- WN in Pm-3m: DFT-PBEsol cell volume per atom 11.4 Å3/atom [experiment: WN (P-6m2): volume = 10.23 Å³/atom (diffraction)]
- ordered Si0.5Sn0.25Ge0.25 in Fmm2, No. 42: DFT-HSE06 cell volume per atom 25.4 Å3/atom
- dihafnium sulfide (Hf2S) in P6_3/mmc, No. 194: DFT-PBEsol cell volume per atom 18.8 Å3/atom
- Al2NP in R3m, No. 160, (0001) biaxial strain, ε = -4.5%: DFT-r2SCAN cell volume per atom 13.9 Å3/atom